Simulation summary

Sc2AgAsSe2 in #119 by r2SCAN => average volume per atom 27.8 Å3/atom
Cd3PbSeS3 in #8 by HSE06+BSE => binding energy of the lowest zero-momentum exciton 0.333 eV, energy of the lowest optically active exciton 2.503 eV
Au2BaP4 in #70, (010) biaxial strain, ε = +1% by evGW0@r2SCAN (remark: doubtful: the k-points may have missed a band edge, or a crossing of bands) => theoretical bandgap energy 0.83 eV
Al2In3P4N in #44 by PBEsol => longitudinal sound velocity vl (polycrystalline) 5.652 km/s, polycrystalline transverse sound velocity 3.016 km/s, Debye temperature from elastic wave velocities 364.9 K
Sn2Pd3Sc2 in #160 by OFR2 => average volume per atom 18.9 Å3/atom
RhLaP in #109, -2.4% uniaxial strain parallel to [110] by HISS+SOC => average volume per atom 20.0 Å3/atom
rhombohedral potassium niobate by r2SCAN => heat of formation -2.78 eV per atom [expt.: KNbO3 (orthorhombic perovskite, Amm2): formation enthalpy -1336 kJ/mol, or -2.769 eV/atom (powder, 298 K, oxide melt solution calorimetry with thermochemical cycle)]
BCl3 (boron trichloride) in #176, external pressure of 1 GPa by HSE06+D3 => minimum optical phonon frequency ω_min at the Γ point (imaginary modes negative) 42.06 cm-1